When an ultrathin sheet of In3AlGa2Se6 (in-plane εxx = εyy = +2.4%) is calculated with HSE06@PBE, the calculated smallest direct gap is 2.182 eV. We ran LAK on ordered In0.25Al0.75As0.75Sb0.25 (Ima2) and found that its hole mass (harmonic mean over directions) is 0.248 m_e. When an ultrathin sheet of GeSb2Se4 (in-plane uniaxial ε = -1%, ⊥ shortest lattice translation) is calculated with RPBE (remark: doubtful), the electron affinity is 4.54 eV. When LaCuNCl (R3m) is calculated with DFT-PBE, the lowest optical phonon at the zone centre (negative if imaginary) is 90.74 cm⁻¹. When AlB3N4 (Pmm2) is calculated with PET-OMat-S (machine-learned potential) (remark: doubtful: it includes the strain energy of another functional's geometry), the formation energy is -0.88 eV/atom. When Bi2TaOsO8 (I-4) is calculated with SevenNet-0 (machine-learned potential), the lowest optical phonon at the zone centre (negative if imaginary) is -99.24 cm⁻¹. We ran DFT-r2SCAN on FeAsI (Pmn21) and found that its bulk modulus is 82 GPa. When TiSnS4 (P3m1) is calculated with GW (G0W0@PBE), the calculated smallest direct gap is 1.623 eV. We ran DFT-r2SCAN on MnP-type NiSi (Pnma) and found that its density of states within about 0.2 eV of the Fermi level is 0.251 states/eV per atom. We ran DFT-PBE on Hf3ReS8 (P-6m2) (P = 1.5 GPa) (remark: doubtful) and found that its density of states within about 0.4 eV of the Fermi level is 0.284 states/eV per atom. We ran SevenNet-0 (machine-learned potential) on tetragonal HfO2 (+1% isotropic strain within the (001) plane) and found that its energy relative to the unstrained cell is 3.869 meV/atom and its mean in-plane stress, positive in tension is 5.448 GPa. We ran DFT (LDA) on PbSnBi2 (R3m) and found that its formation energy is 0.10 eV/atom. When Ti3VC2N2 (R3m) (-4.5% isotropic strain within the (0001) plane) is calculated with GFN1-xTB (tight binding), the volume is 8.5 Å³/atom. We ran Tersoff (force field) on Si11C (Pm) (-0.5% isotropic strain within the (001) plane) and found that its volume is 17.8 Å³/atom. We ran DFT-r2SCAN on Li3AlAs2Mo2O14 (P-1) and found that its volume is 11.1 Å³/atom. Measurements on it find a volume of 11.31 Å³/atom (298 K, diffraction). We ran DFT-PBEsol on CsCl (Fm-3m) (at the lattice parameters of RbCl) and found that its mean electronic relative permittivity is 2.754, its long-wavelength refractive index (mean over directions) is 1.660 and its birefringence (extraordinary less ordinary index) is 0.000. In the lab, unstrained CsCl (Pm-3m) shows an electronic permittivity of 2.6 and a refractive index of 1.64 (at 589.3 nm). We ran GFN1-xTB (tight binding) on NbSSe (P3m1) (+0.8% isotropic strain within the (0001) plane) and found that its volume is 16.4 Å³/atom. We ran DFT-r2SCAN on Ni2In3V3O14 (P31m) and found that its magnetic moment is 0.00 μB/atom. When LuGa2AlO6 (R3) is calculated with AM05, the electron effective mass is 0.32 m_e. When SrCeO3 (P3m1) is calculated with DFT-r2SCAN, the bulk modulus is 111 GPa. In experiments on SrCeO3 (GdFeO3-type perovskite, Pnma), the bulk modulus is 110 GPa (isothermal, from high-pressure compression). When ordered W0.25Mo0.75Se0.25Te1.75 (Pm) is calculated with DFT-PBEsol, the density of states within about 0.4 eV of the Fermi level is 0.350 states/eV per atom. We ran MACE-MPA-0 (machine-learned potential) on CoPt3Ge2Si2 (Pm) and found that its bulk modulus is 171 GPa. When WS3 (P4/nmm) is calculated with DFT-PBEsol (remark: without LO-TO splitting), the highest zone-center phonon is 537 cm-1. When γ-GaSe (R3m) (+3% biaxial strain in the (0001) plane) is calculated with DFT (LDA), the volume is 24.5 Å³/atom. In the lab, unstrained GaSe (P63/mmc) shows a volume of 24.13 Å³/atom (diffraction).